Computed values

- Bi2 F12 Pd1 (P-1, No. 2): r²SCAN+rVV10 (remark: doubtful: two programs disagree under rev-vdW-DF2) heat of formation -1.92 eV per atom
- NbW2Pt2Al4 (C222), at 4 GPa: MS2 (remark: doubtful: the average over energy may be far from the value at the Fermi level itself, and can even change the other way) N(E) within ~0.2 eV of E_F 0.673 states/eV per atom
- As1 Ca2 Ni3 (R-3m, No. 166): GGA-PBEsol N(E) within ~0.2 eV of E_F 0.551 states/eV per atom
- Hf2SnSSe5 (P3m1), +2% biaxial strain in the (0001) plane: PET-OMAD-S+D3(BJ) (machine-learned potential) V/N 23.3 Å³/atom
- Ba2VO3H (Immm), at 3 GPa: r²SCAN V/N 14.5 Å³/atom
- BiPOS2 (P4/nmm): BEEF-vdW (remark: doubtful: the gap is so narrow that the bands may be inverted) hole effective mass m_h* harmonically averaged over directions 0.071 mₑ
- Ge3 Ni2 Rh1 Sc3 (Amm2, No. 38): SevenNet-l3i5 (machine-learned potential) heat of formation -0.87 eV per atom
- Ta2NbMo3 (I4/mmm), -2.25% biaxial strain in the (001) plane: r²SCAN lattice constant a 4.446 Å, lattice parameter c 19.70 Å, calculated density 12.66 g/cm3, mean nearest-neighbour distance 2.761 Å, shortest Nb–neighbor distance in the first coordination shell 2.762 Å, distance from Nb to its farthest first-shell neighbor 2.765 Å
- Co2 Ni1 Pt1 Si2 (P-4m2, No. 115): HSE heat of formation -0.29 eV per atom
- MnFe4Al3 (P4/mmm), +1% uniaxial strain along [001]: r²SCAN (remark: doubtful: it relaxed to a cell whose proportions differ from the given one's by over 8%) N(E) within ~0.2 eV of E_F 0.709 states/eV per atom, spin polarization near E_F -44.87 %, largest single-site spin moment (m_max) 3.212 μ_B, local orbital moment on the most magnetic species 0.012 μ_B, energy difference ΔE with respect to the unstrained lattice 8.351 meV per atom, uniaxial stress σ (positive in tension) 5.186 GPa
- As1 Co1 Fe1 (P-62m, No. 189): GGA-PBEsol net magnetization 0.72 μ_B/atom
- rhombohedral LaAlO3 (R-3c): GGA-PBEsol heat of formation -3.42 eV per atom; vs measured: formation enthalpy = -1801.6 kJ/mol, or -3.7345 eV/atom (perovskite, 298 K)
- As2 Ba1 Ge1 Sr1 (P21, No. 4), (001) biaxial strain, ε = +1.5%: r²SCAN0 theoretical band-gap energy 1.65 eV
- Gd1 O1 Si1 (R-3m, No. 166): MACE-MPA-0 (machine-learned potential) polycrystalline shear modulus in the Voigt-Reuss-Hill approximation 66.33 GPa, Young's modulus E in the Hill approximation 167.3 GPa, elastic stiffness constant C11 201.6 GPa, elastic stiffness constant C12 85.42 GPa, elastic stiffness constant C13 61.13 GPa, elastic stiffness constant C33 232.1 GPa
- Al1 Ir1 Li1 V1 (F-43m, No. 216): r²SCAN heat of formation -0.67 eV per atom
- C13H11Br2N2Sb (Cm), at 4 GPa: BEEF-vdW V/N 10.7 Å³/atom; vs measured: C13H11Br2N2Sb (Cm) at ambient pressure: volume = 12.23 Å³/atom (120 K, diffraction)
- Sr3RuSe6 (R-3c): AM05 (remark: doubtful: the average over energy may be far from the value at the Fermi level itself, and can even change the other way) N(E) within ~0.4 eV of E_F 0.688 states/eV per atom
- Hf3 Ni4 (I4/mmm, No. 139), in the Ti3Ni4 lattice: HSE theoretical band-gap energy 0.00 eV
- Cu1 Fe3 Ni7 Pt1 (Pmmm, No. 47): HSE net magnetization 1.37 μ_B/atom
- ordered TiIn0.5Al0.5 (P4/mmm, No. 123), (100) biaxial strain, ε = -1.6%: GGA-PBEsol V/N 16.7 Å³/atom
- ordered W0.75Mo0.25O3 (Pmmm, No. 47), (010) biaxial strain, ε = -0.8%: HSE06@PBE theoretical lowest direct band-gap energy E_dir 1.960 eV
- Pt6AgAuZn4 (I4/mmm): BEEF-vdW (remark: doubtful: it includes the strain energy of another functional's geometry) heat of formation -0.35 eV per atom
- oxammite (C2H10N2O5), at p = 4 GPa: HSE06+D3(BJ) lowest zone-center optical phonon frequency (negative if imaginary) 72.58 cm-1
- Nb1 Ni5 (F-43m, No. 216), at p = 6 GPa: HSE N(E) within ~0.2 eV of E_F 0.390 states/eV per atom
- Co1 Mn2 Ru5 (P3m1, No. 156), in the Mn2Fe5Co lattice: r²SCAN mean nearest-neighbour distance 2.333 Å, mean Ru-site bond distance (CN = 12) 2.445 Å
- Cr7 Te8 (C2/m, No. 12): HSE net magnetization 1.73 μ_B/atom
- Rb1 Rh1 S2 (R-3m, No. 166): PET-OMat-S (machine-learned potential) heat of formation -0.72 eV per atom
- Mg3 Pd2 Y1 (P6/mmm, No. 191): MACE-MPA-0 (machine-learned potential) (remark: without LO-TO splitting) maximum zone-center phonon frequency (no LO-TO splitting) 384 cm-1
- Cu5 Ni1 Rh2 (C2/m, No. 12): v2-sregTM net magnetization 0.11 μ_B/atom
- Hg1 Li2 Se3 Si1 Te1 (Cm, No. 8): GGA-PBEsol lattice constant a 8.352 Å, cell parameter along the b axis 8.176 Å, lattice parameter c 7.105 Å, calculated density 5.049 g/cm3, mean nearest-neighbour distance 2.420 Å
- wurtzite mercury telluride: r²SCAN V/N 35.6 Å³/atom; vs measured: HgTe (F-43m): volume = 33.70 Å³/atom (diffraction)
- Pb1 S4 Sn2 Zn1 (P2/m, No. 10), in the PbSn2ZnSe4 lattice: HSE theoretical band-gap energy 0.51 eV